At the rev-vdW-DF2 level, tetragonal Zn<sub>4</sub>As<sub>2</sub>IBr in I-4, no. 82 shows a hole conductivity effective mass (directional harmonic mean) of 0.614 m0.
According to PBEsol, CuIn2AsSe2 in I-4m2 (-3% biaxial strain in the (001) plane) has a volume of 24.9 Å3/atom.
At the PBEsol level, SiCN2 in Pmn21 (+3% biaxial strain in the (001) plane, other dimensions held) shows a lowest zone-center optical phonon frequency (negative if imaginary) of 121.4 cm^-1, a ⟨ε<sub>∞</sub>⟩ of 5.792 and an orientationally averaged refractive index in the long-wavelength limit of 2.407.
At the PBEsol level, orthorhombic SnCdBa in Cmcm, no. 63 shows a N(E) within ~0.4 eV of E<sub>F</sub> of 0.351 states/eV per atom and a highest zone-center phonon frequency of the computed cell of 154.9 cm^-1.
At the PBEsol level, orthorhombic InAl<sub>2</sub>Ag<sub>3</sub>Zr<sub>6</sub> in Cmmm, no. 65 shows a N(E) within ~0.4 eV of E<sub>F</sub> of 0.742 states/eV per atom, a highest zone-center phonon frequency of the computed cell of 290.9 cm^-1 and an energy relative to the composition-weighted average of Zr<sub>2</sub>AgAl and Zr<sub>2</sub>AgIn in their P4/mmm forms of 7.53 meV per atom.
According to PET-OMAD-S (machine-learned potential), trigonal zinc telluride in P3m1, no. 156 has a lattice thermal conductivity (κ<sub>xx</sub> + κ<sub>yy</sub> + κ<sub>zz</sub>)/3 at room temperature of 14.63 W/m-K, a κ<sub>lat</sub> ⊥ c at room temperature of 15.46 W/m-K, a c-axis lattice thermal conductivity at room temperature of 12.97 W/m-K and an average lattice thermal conductivity of the isotopically pure crystal at room temperature of 15.18 W/m-K. As measured, ZnTe (F-43m) has a thermal conductivity of 0.18 W/(cm K) (300 K, lattice part) and a thermal conductivity of 18 W/(m K) (300 K). As measured, ZnTe (cubic, F-43m) has a thermal conductivity of 0.18 W/(cm K) (300 K).
At the PET-OMat-S+D3(BJ) (machine-learned potential) level, trigonal ScHgRbF<sub>6</sub> in P312, no. 149 (-2.4% uniaxial strain parallel to [11-20]) shows an energy difference ΔE with respect to the unstrained lattice of 0.816 meV per atom and an axial stress under uniaxial loading (tensile positive) of -0.534 GPa.
According to r2SCAN, rhombohedral bismuth ferrite in R3c, no. 161 ((10-10)-plane biaxial strain: +2%) has a volume of 12.7 Å3/atom. When unstrained BiFeO3 (R3c) is measured, the volume is 12.46 Å³/atom (298 K, diffraction).
According to PBEsol, monoclinic InYF<sub>4</sub> in C2/c, no. 15 has a ΔE<sub>f</sub> of -3.25 eV atom⁻¹.
At the r2SCAN level, marcasite iron disulfide in Pnnm, no. 58 (at a pressure of 8 GPa) shows a Debye temperature from elastic constants of 758.3 K. When FeS2 (Pa-3) at ambient pressure is measured, the Debye temperature is 645 K (calorimetric, from T^3 region of heat capacity).
At the r2SCAN level, tetragonal AlZn<sub>2</sub>KS<sub>4</sub> in I-42m, no. 121 shows a volume of 22.1 Å3/atom.
According to PBEsol, InGa4PSb4 in R3m has a ΔE<sub>f</sub> of -0.09 eV atom⁻¹.